Q: What does optB86b-vdW give for Magnéli phase tetravanadium heptoxide?
A: The formation energy from the elements is -2.5 eV atom⁻¹.
When it is measured, the formation enthalpy is -2663.6 kJ/mol (298 K).

Task: estimate the MACE-MPA-0 (a learned potential that was trained on PBE), at its own relaxed structure and not DFT's result for orthorhombic CuMg2 in Fddd, no. 70.
Answer: formation energy from the elements -0.1 eV atom⁻¹
When CuMg2 (Fddd) is measured, the formation enthalpy is -26.4 kJ/mol (powder, solution calorimetry in liquid tin).